| compound | symmetry | functional | result | experiment |
|---|---|---|---|---|
| ordered Ag2HgSnSe1.5S0.5Te2 | Cm, No. 8 | PET-OMAD-S (machine-learned potential) | polycrystalline shear modulus in the Voigt-Reuss-Hill approximation 12.48 GPa; E_VRH 34.31 GPa; ω_max(Γ) of the simulation cell 289.2 cm-1; mixing energy relative to Ag2HgSnSe2Te2 and Ag2HgSnS2Te2 in the Fmm2 structure -0.417 meV per atom; polycrystalline Poisson's ratio ν (Hill average) 0.374; longitudinal wave speed c_L in a polycrystal 3.094 km s⁻¹ | - |
| CdCN2 | R-3m, No. 166 | r²SCAN | volume per atom 13.2 Å³/atom | volume 13.10 Å³/atom (diffraction) |